Simulation summary

Q: What does GGA-PBE give for the (110) surface of zinc-blende GaSb in F-43m (6.6 Å film)?
A: The surface energy σ is 0.5 J m-2.

Task: estimate the SevenNet-l3i5 (machine-learned potential) result for Na3LiNb4O12 in R3.
Answer: bulk modulus B 76 GPa

Q: What does optB88-vdW give for Li2NaC3 in Imm2 (remark: doubtful: it includes the strain energy of another functional's geometry)?
A: The ΔE_f is -0.1 eV/atom.

Q: What does GGA-PBE give for ordered Cs0.5Li0.5Br in P4/nmm?
A: The bulk modulus B is 14 GPa.

Q: What does GFN1-xTB (tight binding) give for Sn3SiGe8 in P31m?
A: The Hill-averaged shear modulus G_H is 25.75 GPa, the VRH Young's modulus is 68.34 GPa, the Γ-point frequency of the computational cell's topmost phonon branch is 288.7 cm-1, the ΔE_mix vs. P3m1 SnGe3 and P3m1 SnSi3 is -24.43 meV/atom, the Poisson's ratio ν_H in the Hill approximation is 0.327 and the empirically predicted hardness H_V is 3.889 GPa.

Task: estimate the GGA-PBEsol result for a (010)-oriented Pt5PdGe3 surface in Amm2 (11.6 Å thick film).
Answer: DOS within ~0.2 eV of E_F 0.332 states/eV per atom

Q: What does r²SCAN give for a (100)-oriented HfWO4 surface in Pmn21 (4.6 Å thick film)?
A: The ionization potential (IP) is 2.6 eV.

Task: estimate the r²SCAN result for a (110)-oriented NaCl-type sodium bromide surface (8.4 Å thick film).
Answer: electron affinity (EA) 1.8 eV
Measurements on NaBr (Fm-3m) find an electron affinity of 0.4 eV (experimental parameter quoted from the review by Poole et al.).

Task: estimate the GGA-PBEsol result for a (001)-oriented ordered Ge0.5Si0.5O2 surface in P21/c (9.4 Å thick film).
Answer: surface energy σ 1.8 J m-2

Q: What does GGA-PBEsol give for CdZn3O4 in Amm2 (remark: doubtful: the gap is so narrow that the bands may be inverted)?
A: The reciprocal of the direction-averaged inverse hole effective mass is 0.188 mₑ.

Q: What does GGA-PBEsol give for an Al_{Ge} center (site 5 of 5) in ordered GeS0.4Te0.6 in Cm (Al doping level: 6.67%)?
A: The a is 7.208 Å, the b-axis lattice constant is 4.013 Å, the cell length c is 16.28 Å, the average bond length at the dopant site (6 nearest neighbors) is 2.873 Å and the ΔV_atom/V_atom is -0.429 %.

Q: What does PBE+D3(BJ) give for MoNbS4 in C2/m?
A: The ΔE_f is -1.1 eV/atom.